Calculated properties

Experimentally, AlBr3 (P21/c) has a formation enthalpy of -527 kJ/mol, or -1.37 eV/atom (298 K). At the AM05 level, aluminum bromide (AlBr3) (P2_1/c) (remark: it relaxed far from the starting structure) shows an energy of formation of -1.09 eV per atom. Measurements on FeSb2S4 (Pnma) find a = 11.423, b = 3.765, c = 14.174 Å (diffraction, on the paper's own axes). According to r2SCAN+D3, berthierite (FeSb2S4) (remark: D3 may have made this false) has a lattice constant a of 11.431 Å, a lattice constant b of 3.740 Å and a lattice constant c of 14.073 Å. At the BLYP level, bismuth zinc oxyborate (Bi2ZnB2O7) (Pba2) shows an energy of formation of -1.84 eV per atom. Experimentally, GdPt2 (Fd-3m) has a net moment of 2.33 μB/atom (roughly, by magnetic measurements). According to r2SCAN0, cubic Laves phase GdPt2 has a net moment of 2.38 μB per atom. Measurements on YTaO4 (P2/c) find an optical gap of 5.1 eV (at an unstated temperature, from absorption and luminescence, on a powder). According to evGW0, M'-YTaO4 (P2/c) (on the r2SCAN structure) has a calculated band gap of 6.58 eV. Measurements on FeTiO3 (R-3) find a = 5.093, c = 14.055 Å (ilmenite, 298 K, X-ray diffraction). According to revTPSS, ilmenite iron(II) titanate (R-3) has a lattice constant a of 5.080 Å and a lattice constant c of 13.830 Å. In the lab, MoSe2 (P63/mmc) shows a refractive index of 4.22 and a size of the birefringence of 1.44 (layered, uniaxial, at 1550 nm, optically negative, spectroscopic ellipsometry). At the DFT-PBE level, 2H-molybdenum diselenide (P6_3/mmc) (remark: of the electrons alone, at long wavelengths) shows a refractive index of 3.31 and a birefringence of 1.80. In experiments on LiF (Fm-3m), the zone-centre LO phonon is 662 cm⁻¹ (cubic). According to DFT (r2SCAN), rock salt lithium fluoride has a highest phonon at Γ with LO-TO splitting of 673 cm⁻¹ and a LO phonon at Γ of 673 cm⁻¹. As measured, PbHfO3 (Pbam) has a volume of 13.97 Å³/atom (diffraction). At the r2SCANh level, lead hafnate (PbHfO3) (Pbam) shows a volume of 14.0 Å³ per atom. As measured, Zn2PN3 (Cmc21) has a band gap of 4.2 eV (powder, N K-edge X-ray emission and absorption spectroscopy). According to G₀W₀@r2SCAN, wurtzite-derived Zn2PN3 (geometry: r2SCAN) has a calculated band gap of 4.42 eV. According to HSE06+D3, trirutile cobalt antimonate (remark: D3 may have made this false; in its own antiferromagnetic order) has a net moment of 0.00 μB per atom. Experimentally, MoN (P63mc) has a bulk modulus of 335 GPa (hexagonal delta, powder, synchrotron XRD in diamond-anvil cell). According to optB88-vdW, delta3-molybdenum mononitride has a bulk modulus of 336 GPa.